cadmium tin phosphide (No. 160) by GGA-PBEsol → volume per atom 25.2 A^3/atom
MgCdTe2 (P3m1) by GGA-PBEsol → volume per atom 33.8 A^3/atom
AlAs₃Ga₂ (No. 186) by PET-MAD-S 1.6 (machine-learned potential) → volume per atom 22.9 A^3/atom
rock salt sodium chloride (No. 225) by PBE+D4 → volume per atom 22.8 A^3/atom; vs measured: volume 22.42 Å³/atom (295 K, diffraction)
CsCuF₆Mn (No. 15) by PBE+U → volume per atom 16.5 A^3/atom
cubic zirconium nitride by GGA-PBE → volume per atom 12.1 A^3/atom; vs measured: volume 11.99 Å³/atom (diffraction)
GaInN₂ (No. 166) by GGA-PBE → volume per atom 11.4 A^3/atom
bismuth nickelate (No. 161) by GGA-PBEsol → volume per atom 11.1 A^3/atom
AlAs₂Ga₃Sb₂ (No. 25), (100) in-plane biaxial strain of +1% by r²SCAN → volume per atom 26.2 A^3/atom
zinc-blende AlP (F-43m), +3.6% uniaxial strain along [110] by PET-OMat-S+D3(BJ) (machine-learned potential) → volume per atom 20.6 A^3/atom
O₆PbSnTi₂ (No. 99) by r²SCAN → volume per atom 13.3 A^3/atom
NbNi3 (Pmmn), -0.75% biaxial strain in the (001) plane by GGA-PBEsol → volume per atom 11.8 A^3/atom; vs measured: unstrained NbNi3 (Pmmn): volume 12.44 Å³/atom (diffraction)
MoS₈W₃ (No. 25), (010) in-plane biaxial strain of -1.2% by GFN1-xTB (tight binding) → volume per atom 16.8 A^3/atom
CdO₄Sn₂Zn (No. 25) by GGA-PBEsol → volume per atom 14.9 A^3/atom
Li₂Si (No. 166), uniaxially strained by -2% along [0001] by GGA-PBE → volume per atom 16.8 A^3/atom
Ca₂Cr₂O₅ (No. 55), (001) in-plane biaxial strain of +1% by PET-OMat-S (machine-learned potential) (remark: not the ground state) → volume per atom 12.4 A^3/atom
InP₂Sc (No. 123) by SevenNet-l3i5 (machine-learned potential) → volume per atom 20.2 A^3/atom
LiNaNbO₆Ta (No. 146) by SevenNet-l3i5 (machine-learned potential) → volume per atom 11.8 A^3/atom
AlAs₂B₄N₃ (No. 8), pressurized to 2 GPa by GFN1-xTB (tight binding) (remark: doubtful: it relaxed to a cell whose proportions differ from the given one's by over 8%) → volume per atom 11.7 A^3/atom
lutetium tantalate (No. 115) by PET-OMat-S (machine-learned potential) → volume per atom 11.2 A^3/atom; vs measured: LuTaO4 (P2/c): volume 11.92 Å³/atom (diffraction)
Ag₅CuSn₂ (No. 6), uniaxially strained by -0.5% along [001] by DFT-LDA → volume per atom 16.9 A^3/atom
Al₂In₄P₃Sb₃ (No. 8) by DFT-LDA → volume per atom 27.5 A^3/atom
TaBGe2 (P3m1) by r²SCAN → volume per atom 17.1 A^3/atom
Cd2Zn4S3Te3 (Cm), +1% biaxial strain in the (001) plane by Stillinger-Weber (force field) → volume per atom 25.8 A^3/atom